First-principles data

compound	space group	observed	method	remark	result
orthorhombic RhSbO$_4$	Cmmm, orthorhombic	-	r²SCAN	-	cell volume per atom 11.1 Å³/atom
monoclinic Li$_{10}$Pb$_2$O$_7$	C2/m, monoclinic	-	r²SCAN	-	enthalpy of formation -1.80 eV per atom
triclinic NaLi$_3$MoO$_5$	P-1, triclinic	-	r²SCAN	-	D$_{calc}$ 3.76 g cm⁻³; formation energy ΔE$_{cp}$ relative to the most competing phases 11 meV/atom; E$_{coh}$ per atom 4.78 eV per atom
Cs2TaSbTe2	Cmcm, #63	-	GGA-PBE	-	cell volume per atom 53.2 Å³/atom
orthorhombic HgAu$_2$Se$_2$	Cmce, orthorhombic	-	r²SCAN	-	calculated E$_g$ 1.71 eV
RhAsTe	Pbca	-	r²SCAN+rVV10	-	enthalpy of formation -0.58 eV per atom
BaSrO2	P63/mmc	-	r²SCAN	-	ε$_{elec}$ from r2SCAN 3.91
hexagonal Re$_2$Be$_2$C$_3$	P6$_3$/mmc, hexagonal	-	r²SCAN	-	calculated E$_g$ 0.00 eV
Ag2VO2(AsO4)	P-1	-	r²SCAN	-	net magnetic moment μ 0.00 μ_B/atom
Cs3Ag3Bi2	I-43m	-	r²SCAN+rVV10	-	D$_{calc}$ 6.25 g cm⁻³; formation energy ΔE$_{cp}$ relative to the most competing phases 166 meV/atom; E$_{coh}$ per atom 2.30 eV per atom
tetragonal CaY$_2$S$_2$F$_4$	I4/mmm, tetragonal	-	r²SCAN	-	D$_{calc}$ 4.33 g cm⁻³; formation energy ΔE$_{cp}$ relative to the most competing phases 11 meV/atom; E$_{coh}$ per atom 5.84 eV per atom
cubic BaI$_2$	Fm-3m, cubic	BaI2 (Pnma): volume = 42.18 Å³/atom (diffraction)	r²SCAN+rVV10	-	cell volume per atom 46.7 Å³/atom
Na2ZnF4	Pbam	-	r²SCAN	-	enthalpy of formation -2.83 eV per atom
rhombohedral Y$_2$GeI$_2$	R-3m, rhombohedral	-	GGA-PBE	-	cell volume per atom 36.0 Å³/atom
cubic Rb$_2$WTcO$_6$	Fm-3m, cubic	-	r²SCAN+U	-	D$_{calc}$ 7.25 g cm⁻³; formation energy ΔE$_{cp}$ relative to the most competing phases 111 meV/atom
CsZn4SbAs2	P4/mmm	-	r²SCAN	-	cell volume per atom 24.7 Å³/atom
tetragonal Ta$_4$WSi$_3$	I4/mcm, tetragonal	-	r²SCAN	-	D$_{calc}$ 13.33 g cm⁻³; formation energy ΔE$_{cp}$ relative to the most competing phases 17 meV/atom; E$_{coh}$ per atom 7.29 eV per atom; electronic density of states at the Fermi level N(E$_F$) 0.60 per eV per atom
monoclinic Ag$_4$Cl$_5$F$_3$	Pm, monoclinic	-	r²SCAN	the magnetic order is undecided	maximum atomic magnetic moment μ$_{max}$ 0.45 Bohr magnetons; magnetisation μ$_{0M}$ 0.16 T; absolute DOS spin polarization at E$_F$ 34 %; energy advantage of parallel spin alignment over the best alternative arrangement 3 meV per magnetic atom
rhombohedral NiPd$_2$	R-3m, rhombohedral	-	r²SCAN	-	calculated E$_g$ 0.00 eV
orthorhombic Co$_3$P	Pnma, orthorhombic	-	r²SCAN	-	maximum atomic magnetic moment μ$_{max}$ 1.38 Bohr magnetons; magnetisation μ$_{0M}$ 0.95 T; absolute DOS spin polarization at E$_F$ 31 %; energy advantage of parallel spin alignment over the best alternative arrangement 29 meV per magnetic atom
tetragonal NbAl$_5$	P4/nmm, tetragonal	-	r²SCAN	-	net magnetic moment μ 0.00 μ_B/atom
monoclinic Sr$_2$Ni$_3$Sb$_2$O$_{12}$	C2/m, monoclinic	-	r²SCAN	-	maximum atomic magnetic moment μ$_{max}$ 1.59 Bohr magnetons; magnetisation μ$_{0M}$ 0.00 T; energy advantage of parallel spin alignment over the best alternative arrangement -1 meV per magnetic atom
triclinic PtTcCl$_6$	P-1, triclinic	-	r²SCAN+rVV10	-	maximum atomic magnetic moment μ$_{max}$ 1.86 Bohr magnetons; magnetisation μ$_{0M}$ 0.00 T; energy advantage of parallel spin alignment over the best alternative arrangement -22.5 meV per magnetic atom
monoclinic MgFeF$_6$	C2/m, monoclinic	-	r²SCAN+U	-	cell volume per atom 12.2 Å³/atom